Simulation summary

* nickel monoaluminide (Pmmn): PET-MAD-S 1.6 (machine-learned potential) volume per atom 12.1 A^3/atom; vs measured: NiAl (Pm-3m): volume = 11.96 Å³/atom (diffraction)
* Mg3Pt2Cu (Cmmm): AM05 volume per atom 15.3 A^3/atom
* MgCu2In (P4/mmm): r²SCAN volume per atom 15.8 A^3/atom
* MgTlAs (P4/nmm): r²SCAN volume per atom 25.5 A^3/atom
* CoNiCu4 (P4/mmm): PBEsol volume per atom 11.0 A^3/atom
* RbCuO (Cmcm): PBEsol volume per atom 23.1 A^3/atom; vs measured: RbCuO (I4/m): volume = 22.12 Å³/atom (diffraction)
* TiAuAl (F-43m): EAM (force field) volume per atom 20.7 A^3/atom
* BaCaIrGa (R3m): PET-OMAD-S (machine-learned potential) volume per atom 31.3 A^3/atom
* CdSc2Ag (P4/mmm): r²SCAN volume per atom 20.9 A^3/atom
* GaAl3P3As (Pmm2): WC volume per atom 21.1 A^3/atom
* La6AsP3Se2 (C2), +2.4% equibiaxial strain in (100): LDA volume per atom 27.5 A^3/atom
* Ge5SiC2 (R3m): HSE06 volume per atom 16.7 A^3/atom
* SnGeSeTe (R3m): r²SCAN volume per atom 28.2 A^3/atom
* AlBN2 (Cm), under 1.5 GPa pressure: optB88-vdW volume per atom 9.0 A^3/atom
* PbMg4Te2SSe2 (Cm): PET-OMAD-S (machine-learned potential) volume per atom 23.4 A^3/atom
* HfTa2WC4 (Pmm2): r²SCAN volume per atom 11.2 A^3/atom